Simulation summary

* SnPbO$_{3}$ in R$\bar{3}$, P = 6 GPa: DFT-r2SCAN mean atomic volume 15 A^3/atom [measured: SnPbO3 (Fd-3m) at ambient pressure: volume = 15.39 Å³/atom (diffraction)]
* HgCs in Pm$\bar{3}$m: DFT-HSE06 calculated electronic band gap 0.0 eV
* Ag$_{2}$Co$_{3}$Mo$_{3}$ in Pmm2: DFT-r2SCAN (remark: doubtful) E$_{f}$ 0.6 eV per atom
* SbNO2F6 in Cmmm, at 8 GPa: GLLB-SC calculated electronic band gap 7.5 eV
* IrTa$_{4}$ in I4/m: SevenNet-0 (machine-learned potential) E$_{f}$ -0.3 eV per atom
* In$_{2}$Au$_{4}$YCe in P4/mmm: SOGGA11 (remark: doubtful: the run may have ended in a false, metastable or unconverged electronic or spin state) DOS near E$_{F}$ (about ±0.2 eV) 1.051 states/eV per atom, highest spin magnetic moment among all atomic sites 0.000 μ_B
* W$_{6}$Si$_{3}$C$_{2}$N in P2: PET-OMAD-S (machine-learned potential) mean atomic volume 13 A^3/atom
* BiRuNaSbO$_{6}$ in R3, biaxial ε$_{∥}$ = +2.4%, (0001) plane: PBEsol+DMFT calculated electronic band gap 0.7 eV